Computed values

Crystal; Symmetry; Case; experimental value; Theory; Remark; Result
RuPt2AgAl2; P-4m2; -; -; PET-MAD-S 1.6 (machine-learned potential); without LO-TO splitting; top zone-centre optical mode 326 cm⁻¹
ordered Ge3.5Si1.5C2; R3m; -; -; DFT-r2SCAN; -; electronic density of states near the Fermi level (within about 0.4 eV) 0.126 states/eV per atom
TiCu2Si; P4/mmm; -; -; DFT-PBEsol; -; "elastic stiffness coefficient c13 117.0 GPa; elastic stiffness coefficient c33 210.8 GPa; elastic stiffness coefficient c44 82.39 GPa; direction-averaged Drude plasma frequency 4.622 eV; in-plane Drude plasma frequency 4.700 eV; ħω_p,c 4.461 eV"
orthorhombic ZnGeN2; Pna21; +1.5% biaxial strain in the (001) plane; ZnGeN2 (Pna21): refractive index = 2.34 (film, at 632.8 nm, in the basal plane, TM guided mode, assumed to be n_y); DFT-PBEsol; -; "wavenumber of the lowest-lying optical phonon at the Brillouin zone centre (negative if imaginary) 126.0 cm⁻¹; average high-frequency dielectric constant 6.163; mean long-wavelength refractive index 2.482"
Ag2In; Cmcm; (001) in-plane biaxial strain of +1.5%, no out-of-plane cell relaxation; -; DFT-HSE06; -; "electronic density of states near the Fermi level (within about 0.2 eV) 0.247 states/eV per atom; E_strained − E_unstrained 4.168 meV/atom; ⟨σ∥⟩ (tension positive) 2.197 GPa"
LiSiNO; Pmmn; -; -; GW (G0W0 from HSE06); -; calculated Eg 6.53 eV
Ta3V2W; Cmmm; at the lattice parameters of Ta3Nb2W; -; DFT-HSE06; -; wavenumber of the lowest-lying optical phonon at the Brillouin zone centre (negative if imaginary) 91.63 cm⁻¹
NbMoPd; P4/nmm; -; -; DFT-HSE06; -; heat of formation -0.27 eV/atom
Fe3CuNi2Ge2; Fmmm; -; -; DFT-r2SCAN; doubtful; heat of formation -0.07 eV/atom
BaHSBr; P63mc; -; -; MS0; -; average volume per atom 30.3 Å³/atom
LaTiPt2Al; I-4m2; -; -; WC; -; calculated Eg 0.00 eV
TaIr3Al2; P4/mmm; -; -; revTPSS; -; calculated Eg 0.00 eV
HfTiMoCu; Imm2; -; -; r²SCAN+rVV10+SOC; -; electronic density of states near the Fermi level (within about 0.4 eV) 0.711 states/eV per atom
BeCu2GeSeS3; Cm; -; -; r²SCAN+rVV10; -; CBM effective mass 0.35 m₀
AgAlSe2; R-3m; -; AgAlSe2 (I-42d): volume = 23.83 Å³/atom (diffraction); rMS-RPBEl; -; average volume per atom 20.3 Å³/atom
NbRhSb; F-43m; -; -; DFT-HSE06; -; electronic density of states near the Fermi level (within about 0.2 eV) 1.060 states/eV per atom
ordered In0.5Ga0.5Se0.25S0.75; Pm; -; -; r²SCAN+SOC; -; CBM effective mass 0.41 m₀
Ta3In3Al2; P-62m; -; -; DFT-r2SCAN; -; average volume per atom 18.7 Å³/atom
In3AsO4; P63; -; -; DFT-PBEsol; -; calculated Eg (direct) 1.138 eV
Ti5Al2; C2/m; -; -; EAM (force field); doubtful: it relaxed to a cell whose proportions differ from the given one's by over 8%; bulk modulus 115 GPa
TlInPbBr2I2; Cm; -; -; r²SCAN+rVV10; -; heat of formation -0.98 eV/atom
Pd4Se; P-421c; (001) plane strained biaxially by -2%; unstrained Pd4Se (P-421c): band gap = 0 eV (a metal, no gap); r²SCAN+SOC; -; calculated Eg 0.00 eV
V7Re; I4/mmm; -; -; DFT-r2SCAN; -; "crystallographic density Dx 8.431 g/cm^3; nearest-neighbor distance averaged over all atoms 2.570 Å; cell parameter a 4.232 Å; c lattice constant 11.94 Å; average distance from the Re site to its 8 nearest neighbors 2.589 Å"
Cs2KMoBr6; Fm-3m; -; -; DFT-r2SCAN; -; calculated Eg 2.40 eV
La2CuSi; Amm2; -; -; PBEsol+D3(BJ); -; "electronic density of states near the Fermi level (within about 0.2 eV) 0.873 states/eV per atom; average vF 2.711 10⁵ m/s"
W5Ag; Cmmm; -2% biaxial strain in the (001) plane; -; HISS; -; average volume per atom 15.6 Å³/atom
NbSi; Pnma; -; -; r²SCAN-L; -; calculated Eg 0.00 eV
ordered SeIBr0.75Cl0.25; P1; -; -; evGW@r²SCAN; -; calculated Eg 2.53 eV
Ti2S; P63/mmc; -; -; GFN1-xTB (tight binding); -; electronic density of states near the Fermi level (within about 0.2 eV) 2.934 states/eV per atom
niobium monoarsenide; I41md; (100) in-plane biaxial strain of +2.4%, no out-of-plane cell relaxation; -; DFT-r2SCAN; -; "E_strained − E_unstrained 22.23 meV/atom; ⟨σ∥⟩ (tension positive) 8.006 GPa"
Ti2PdAu3; P4mm; -; -; DFT-HSE06; -; wavenumber of the lowest-lying optical phonon at the Brillouin zone centre (negative if imaginary) 61.75 cm⁻¹
Ba2AuP; R-3m; -; -; DFT-PBEsol; -; average volume per atom 34.7 Å³/atom